First-principles data

At the r2SCAN meta-GGA level, a random alloy of Ag0.25Cu1.75ZnSiS4 (space group Pc) shows a volume per atom of 18 Å^3/atom.
According to r2SCAN meta-GGA, a randomly mixed alloy of Fe₀.₅Al₃.₅C₃ (space group No. 166) has a volume per atom of 11 Å^3/atom.
According to r2SCAN+rVV10, CuRhBa₂ (space group No. 194) has a volume per atom of 34 Å^3/atom.
At the r2SCAN+U level, Ni5O4(AsO4)2 (space group C2) shows a volume per atom of 11 Å^3/atom.
According to r2SCAN+rVV10, a randomly mixed alloy of Ti₃TeSe₃ (space group No. 12) has a volume per atom of 21 Å^3/atom.
At the r2SCAN meta-GGA level, a randomly mixed alloy of AgGaSe₁.₂₅S₀.₇₅ (space group No. 122) shows a volume per atom of 24 Å^3/atom.
At the r2SCAN+rVV10 level, a random alloy of In0.108Al0.892P (space group F-43m) shows a volume per atom of 21 Å^3/atom.
At the r2SCAN+rVV10 level, ZrSnSe3S (space group Pmn21) shows a volume per atom of 26 Å^3/atom.
According to r2SCAN meta-GGA, IrTaO4 (space group I41md) has a volume per atom of 11 Å^3/atom.
According to r2SCAN meta-GGA, a randomly mixed alloy of Y₁.₇₅Gd₀.₂₅WO₆ (space group No. 19) has a volume per atom of 13 Å^3/atom.
At the r2SCAN+rVV10 level, rock-salt EuS (space group Fm-3m) shows a volume per atom of 25 Å^3/atom. In experiments on it, the volume is 26.58 Å³/atom (diffraction).
At the r2SCAN+rVV10 level, a randomly mixed alloy of Al₀.₂₄₄Ga₀.₇₅₆Sb (space group No. 216) shows a volume per atom of 29 Å^3/atom.
At the r2SCAN meta-GGA level, a randomly mixed alloy of Ir₀.₂₆₇Co₀.₇₃₃Al (space group No. 221) shows a volume per atom of 12 Å^3/atom.
According to r2SCAN+U, Ti₂CrO₅ (space group No. 2) has a volume per atom of 11 Å^3/atom. In the lab, Ti2CrO5 (C2/c) shows a volume of 10.37 Å³/atom (diffraction).
According to r2SCAN meta-GGA, minrecordite CaZnC₂O₆ has a volume per atom of 11 Å^3/atom.
At the r2SCAN+U level, ZrW4O12 (space group I4/mmm) shows a volume per atom of 13 Å^3/atom.